Calculated properties

| Compound | Space group | Case | Theory | Remark | Result | observed |
|---|---|---|---|---|---|---|
| MgNiO$_{2}$ | No. 166 | (11$\bar{2}$0) slab, 6.0 Å thick film | PBE | doubtful: it includes the strain energy of another functional's geometry | surface energy 2.01 J/m2 | - |
| Na$_{4}$MgTe$_{2}$Cl$_{2}$ | No. 139 | - | r2SCAN | - | elastic Debye temperature 248.3 K | - |
| In$_{3}$AlGa$_{2}$S$_{3}$Se$_{3}$ | No. 8 | - | PBE0@PBE | - | calculated smallest direct gap 2.252 eV | - |
| PbCdTe2 | R-3m | - | SevenNet-0 (machine-learned potential) | - | energy of formation -0.38 eV/atom | - |
| Ga$_{2}$NAs | No. 115 | neutral gallium-on-arsenic antisite (Ga$_\text{As}$), supercell size: 32 atoms, reference: pure elements | WC | doubtful: it includes the strain energy of another functional's geometry | defect formation energy 1.11 eV | - |
| Ti$_{3}$Mo$_{3}$C$_{4}$Si$_{2}$ | No. 156 | - | MS2 | doubtful: it includes the strain energy of another functional's geometry | energy of formation -0.42 eV/atom | - |
| ordered Sb$_{2}$Se$_{1.5}$Te$_{1.5}$ | No. 12 | (010) slab, 8.3 Å thick film | PBEsol | - | mean distance to the nearest neighbour 2.679 Å; distance between the film's outermost nuclei 8.222 Å; shortest distance between two atoms 2.562 Å | - |
| CSi$_{3}$ | No. 12 | - | PBEsol | - | volume 15.5 Å³/atom | - |
| Ge2SSe | P21/m | sheet, 2 layers | PBE0@PBE | - | ionization energy 5.34 eV | Ge2SSe (alloy, Pnma): ionisation energy 5.6 eV (XPS) |
| TiTaMo$_{2}$Si$_{8}$ | No. 21 | substitutional gallium on the silicon site (Ga$_\text{Si}$) (next to 3 Mo, 5 Si, 1 Ta and 1 Ti), 12.5% Ga-doped | PBEsol | - | density of states within about 0.4 eV of the Fermi level 0.391 states/eV per atom | - |
| beta-InGaO$_{3}$ | - | (100) slab, 12.7 Å thick film | PBEsol | - | electron affinity 4.96 eV | - |
| RuPt | No. 123 | substitutional iridium on the ruthenium site (Ir$_\text{Ru}$), -1.6% (001) epitaxial strain, dopant fraction 1/16 | r2SCAN | - | density of states within about 0.4 eV of the Fermi level 1.242 states/eV per atom | - |